Tl<sub>2</sub>Na<sub>2</sub>B<sub>10</sub>O<sub>17</sub> (C2/c, No. 15) by r2SCAN -> mean atomic volume 12.0 A^3/atom; vs measured: volume 11.89 Å³/atom (diffraction)
RuCoBiSrO<sub>6</sub> (Pc, No. 7) by r2SCAN+U -> mean atomic volume 12.4 A^3/atom
SrCaAgSi<sub>3</sub> (strontium calcium silver silicide) (Fmmm, No. 69) by r2SCAN -> mean atomic volume 22.8 A^3/atom
intermetallic Mg<sub>7</sub>Pt<sub>2</sub>Au<sub>2</sub> (Imm2, No. 44) by r2SCAN -> mean atomic volume 18.2 A^3/atom
Rb<sub>4</sub>BaMn<sub>3</sub>F<sub>12</sub> (rubidium barium manganese fluoride) (Im-3m, No. 229) by r2SCAN+U -> mean atomic volume 17.6 A^3/atom
Tb(HSeO<sub>3</sub>)(SeO<sub>3</sub>)·2H<sub>2</sub>O (P2<sub>1</sub>2<sub>1</sub>2<sub>1</sub>, No. 19) by r2SCAN+rVV10 -> mean atomic volume 11.3 A^3/atom
intermetallic HfCuGa<sub>5</sub> (P4/mmm, No. 123) by r2SCAN -> mean atomic volume 16.5 A^3/atom
Ca<sub>3</sub>SnS<sub>4</sub> (calcium tin sulfide) (P4/mmm, No. 123) by r2SCAN -> mean atomic volume 23.6 A^3/atom
WCs<sub>2</sub>Br<sub>4</sub>F<sub>2</sub> (C2/m, No. 12) by r2SCAN+U+rVV10 -> mean atomic volume 29.8 A^3/atom
RbIF8 (P4/nmm) by r2SCAN -> mean atomic volume 14.4 A^3/atom
Cu<sub>15</sub>Al<sub>4</sub>Si (copper aluminum silicide) (P4/mmm, No. 123) by r2SCAN -> mean atomic volume 12.0 A^3/atom
TlFeBr<sub>4</sub> (thallium iron bromide) (Pnna, No. 52) by r2SCAN+U+rVV10 -> mean atomic volume 32.7 A^3/atom; vs measured: volume 33.91 Å³/atom (diffraction)
LaEuCuO<sub>4</sub> (lanthanum europium copper oxide) (I4mm, No. 107) by r2SCAN+U -> mean atomic volume 13.6 A^3/atom
intermetallic Sc<sub>2</sub>NiAl<sub>8</sub> (P4/mmm, No. 123) by r2SCAN -> mean atomic volume 16.4 A^3/atom
intermetallic La<sub>4</sub>ScMg (P4/mmm, No. 123) by r2SCAN -> mean atomic volume 33.5 A^3/atom
intermetallic MnNi<sub>3</sub> (C2/m, No. 12) by r2SCAN -> mean atomic volume 11.3 A^3/atom; vs measured: MnNi3 (Pm-3m): volume 11.60 Å³/atom (diffraction)
intermetallic Pt<sub>2</sub>InSn<sub>2</sub> (P6<sub>3</sub>/mmc, No. 194) by r2SCAN -> mean atomic volume 21.5 A^3/atom
Hf4GaGe (I422) by r2SCAN -> mean atomic volume 19.4 A^3/atom
Ag<sub>4</sub>Cu<sub>2</sub>F<sub>9</sub> (silver copper fluoride) (C2/c, No. 15) by r2SCAN+U -> mean atomic volume 14.1 A^3/atom
CsSrRhF<sub>6</sub> (cesium strontium rhodium fluoride) (Imma, No. 74) by r2SCAN -> mean atomic volume 17.8 A^3/atom
intermetallic LaGaAl (C2/m, No. 12) by r2SCAN -> mean atomic volume 23.4 A^3/atom
intermetallic Hf<sub>3</sub>RhPd<sub>2</sub>Al<sub>3</sub> (P-62m, No. 189) by r2SCAN -> mean atomic volume 17.2 A^3/atom
Pt<sub>4</sub>Y<sub>2</sub>GeSi<sub>3</sub> (P-4m2, No. 115) by r2SCAN -> mean atomic volume 17.5 A^3/atom
Mn<sub>6</sub>Ru<sub>6</sub>Ga<sub>3</sub>Ge (manganese ruthenium gallium germanide) (R-3m, No. 166) by r2SCAN -> mean atomic volume 13.4 A^3/atom
C14H17N3O3 (P-1) by r2SCAN+rVV10 -> mean atomic volume 8.3 A^3/atom
Rb<sub>2</sub>TeOF<sub>4</sub> (Cmcm, No. 63) by r2SCAN -> mean atomic volume 19.2 A^3/atom
intermetallic Au<sub>5</sub>Zn<sub>2</sub>Al<sub>2</sub> (C2/m, No. 12) by r2SCAN -> mean atomic volume 16.7 A^3/atom
Ba<sub>3</sub>Cu<sub>2</sub>Al<sub>2</sub>F<sub>16</sub> (barium copper aluminum fluoride) (P2<sub>1</sub>, No. 4) by r2SCAN+U -> mean atomic volume 13.4 A^3/atom; vs measured: volume 13.51 Å³/atom (diffraction)
C14H9ClF2O2S (P-1) by r2SCAN+rVV10 -> mean atomic volume 11.0 A^3/atom
Co2TeO3 (C2/c) by r2SCAN+U -> mean atomic volume 14.0 A^3/atom
Pd2AgBi2 (Immm) by r2SCAN -> mean atomic volume 21.0 A^3/atom
RbK2ScI6 (R3) by r2SCAN+rVV10 -> mean atomic volume 45.4 A^3/atom